First-principles data

[GGA-PBEsol] trigonal Hf2ZrCN2 (P3m1), substitutional B impurity at the C site (B_C), 1 in 4: substitution energy E_sub = 1.00 eV
[r2SCAN+D3(BJ)] AgP2VSe6 (C2), sheet, 2 layers (remark: doubtful: the cells may differ in a second way, such as a distortion that only some of them made, so their differences needn't come from the stated change): E_vac − E_CBM = 4.96 eV
[GGA-PBEsol] NaCl-type BaO (110), 9.9 Å film: E_vac − E_CBM = 1.25 eV [observed: BaO (Fm-3m): electron affinity = 1 eV (single crystal, approximate value, optical)]
[r²SCAN] MnP-type RhGe (remark: doubtful: it includes the strain energy of another functional's geometry): enthalpy of formation = -0.56 eV atom⁻¹ [observed: formation enthalpy = -113.8 kJ/mol (direct synthesis calorimetry)]
[PBE+D3(BJ)] Pt3Te2Se4 (C2/m): computed bandgap = 0.00 eV
[GGA-PBEsol] Sc2BC2, thin (110)-oriented layer, about 9 Å thick, with Ga for the outermost Sc: electron work function = 4.97 eV
[GGA-PBE] tetragonal TaNb2C3 (I4/mmm) (remark: doubtful: it includes the strain energy of another functional's geometry): enthalpy of formation = -0.63 eV atom⁻¹
[r2SCAN+rVV10] CoNi (R-3m), (11-20) surface, 4.9 Å film: electron work function = 4.54 eV
[r²SCAN] monoclinic Ir4Ni3PdGe3Si5 (Pm): average DOS within approximately ±0.4 eV of the Fermi level = 0.279 states/eV per atom, mixing energy relative to Ir4Ni4Ge3Si5 and Ir4Pd4Ge3Si5 in the Pm structure = 4.945 meV/atom
[GGA-PBEsol] alpha-PbO2-type GeO2 (100), 4.3 Å film: ionisation energy = 8.18 eV
[r²SCAN] m-ZrO2 (001), 10.3 Å film: E_vac − E_CBM = 3.32 eV [observed: ZrO2 (phase not stated): electron affinity = 2.07 eV]
[GGA-PBEsol] Cd2SeS (P-4m2): bulk modulus B0 = 57 GPa
[PBE+D3(BJ)] BiSbTe3 (P2/m), sheet, 2 layers: E_vac − E_CBM = 4.35 eV
[LDA] orthorhombic Sb2Se3 (Pnma), free-standing 2D crystal, 2 layers: ionisation energy = 5.02 eV [observed: Sb2Se3 (orthorhombic, Pbnm setting, Pnma): ionisation energy = 5.13 eV ((100) face, XPS valence band edge and secondary electron cut-off)]
[GGA-PBE] monoclinic Hf4AgIn (100) (C2/m), 17.5 Å film: avg. NN distance rNN = 3.004 Å, slab thickness between the outermost nuclei = 15.47 Å, closest atom–atom distance = 2.968 Å
[HSE] rhombohedral BiSbSe2Te (R3m), free-standing 2D crystal, 1 layer: computed bandgap = 1.37 eV [observed: bulk BiSbSe2Te (alloy, R-3m): band gap = 0.26 eV (5 K, onset of infrared transmittance)]